First-principles data

Task: estimate the r²SCAN result for the (11-21) surface of Gd3Au2In3 intermetallic in P-62m, #189 (remark: on the In side of (11−21), O next to Gd, H to Au and Gd).
Answer: dissociation barrier of adsorbed H2O (r2SCAN) 0.37 eV and r2SCAN TS energy for H2O dissociation relative to the gas-phase molecule and clean surface -0.534 eV

Q: What does HSE06, as a correction to r2SCAN+rVV10 give for a Cu2 Ge1 Mg1 S1 Te3(130) slab in Cm, #8 (against: water)?
A: The ionization energy (HSE06) is 5.30 eV and the E_vac − EC (HSE06) is 4.11 eV.

Q: What does r2SCAN+rVV10 give for potassium copper zirconium sulfide (KCuZrS3) in Cmcm, #63?
A: The shear modulus G is 31 GPa and the E-modulus is 76 GPa.

Q: What does RPA, on RPBE's structures give for the (001) surface of LiPd6As in I4/mmm?
A: The H adsorption energy (RPA) is -0.45 eV, the CO adsorption energy (RPA) is -1.08 eV and the RPA relative adsorption energy Ead(H) − Ead(CO) is 0.62 eV.

Q: What does r2SCAN+rVV10 give for Ca5Sb3 in P63/mcm?
A: The mean atomic volume is 30.5 Å³ per atom.
Experimentally, it has a volume of 31.02 Å³/atom (diffraction).

Task: estimate the r2SCAN+rVV10 result for an In2 S3 Te1 Zn1(001) slab in Pm, #6.
Answer: surface energy γ 0.13 J/m^2

Q: What does r2SCAN+rVV10 give for PbS2 (lead disulfide) in I4/mcm, #140?
A: The magnetic moment is 0.00 μB/atom.

Task: estimate the r²SCAN result for Mn3Al2Ge in P4/mmm.
Answer: mean formation energy of a set of vacancies 0.79 eV

Task: estimate the r²SCAN result for the (110) surface of hafnium antimonide (Hf3Sb) in I-4, #82.
Answer: adsorption energy of the undissociated NH3 molecule with the r²SCAN meta-GGA -1.12 eV

Q: What does a fit to the RPA's screening (on r2SCAN's bands) give for Sr4Hf3SnO12 in P-1?
A: The inverse screening radius is 1.43 Å⁻¹.

Task: estimate the r²SCAN result for Ti9C2N4 in P-3c1.
Answer: mean formation energy of a set of vacancies 2.37 eV

Q: What does r²SCAN give for aluminate sodalite Sr4Al6O12Se?
A: The high-frequency relative permittivity is 2.76, the min ω_opt(Γ) is 50 cm^-1 and the wavenumber of the highest vibrational mode at the Brillouin zone center with TO–LO splitting is 937 cm^-1.

Q: What does r²SCAN give for the neutral N vacancy (V_N) in N2 S1 Te2 Y4 in C2/m, #12 (N-rich)?
A: The formation enthalpy is 3.51 eV.

Task: estimate the derived from a search for surface states (r2SCAN) result for strontium magnesium arsenide (SrMg2As2) in P-3m1, #164.
Answer: bulk bandgap retention at the surface with a semilocal functional 100 %

Q: What does r²SCAN give for Co2Pt3 intermetallic in I4/mmm, #139?
A: The magnetic moment is 1.06 μB/atom.

Task: estimate the r²SCAN result for ScZr2In intermetallic in P4/mmm, #123.
Answer: density ρ 6.33 g/cm^3, energy relative to competing phases 40 meV/atom, E_coh per atom 4.74 eV per atom and DOS at the Fermi level 0.89 per eV per atom

Task: estimate the r²SCAN result for a neutral C vacancy in Hf3TiC4 in Pm-3m (C-rich).
Answer: formation enthalpy 0.85 eV

Task: estimate the r²SCAN result for Cu4 S3 Te1 in Pmn21, #31.
Answer: mean atomic volume 18.9 Å³ per atom

Task: estimate the r²SCAN result for Nb1 Sb1 Si1 in P4/nmm, #129.
Answer: density ρ 7.34 g/cm^3, energy relative to competing phases -26 meV/atom, E_coh per atom 4.99 eV per atom and DOS at the Fermi level 0.16 per eV per atom

Q: What does r2SCANh give for PbZn7In16O32 in P-43m?
A: The formation energy per atom is -1.74 eV per atom.

Q: What does HSE give for lutetium indium oxide (LuInO3) in P63cm, #185?
A: The calculated band-gap energy is 3.36 eV.

Task: estimate the the study of a defect (r2SCAN+rVV10, against HSE06's band edges) result for substitutional W on the Ru site (W_Ru) in RuO4 (ruthenium tetraoxide) in P-43n, #218.
Answer: E_form (mid-gap Fermi level, growth conditions favoring the defect) 2.49 eV

Task: estimate the r²SCAN result for Sc5MgAl3 intermetallic in P63/mcm, #193 (remark: the magnetic order is undecided).
Answer: magnetic moment 0.14 μB/atom

Task: estimate the r²SCAN result for ZnCN2 (zinc carbodiimide) in I-42d, #122.
Answer: mean atomic volume 13.1 Å³ per atom
In the lab, it shows a volume of 13.16 Å³/atom (293 K, diffraction).